* tetragonal ordered PbS0.5Se0.5(110) [I4_1/amd], 8.5-Å-thick slab: r2SCAN+rVV10 theoretical direct band gap 1.536 eV [observed: bulk PbS0.5Se0.5 (alloy, Fm-3m): band gap = 0.33 eV (300 K)]
* monoclinic Hf2 S8 Sn1 Zr1 [C2/m], 2D sheet, 2 monolayers: HSE06+D3(BJ) theoretical direct band gap 2.100 eV, hole effective mass mh* harmonically averaged over directions 0.376 m_0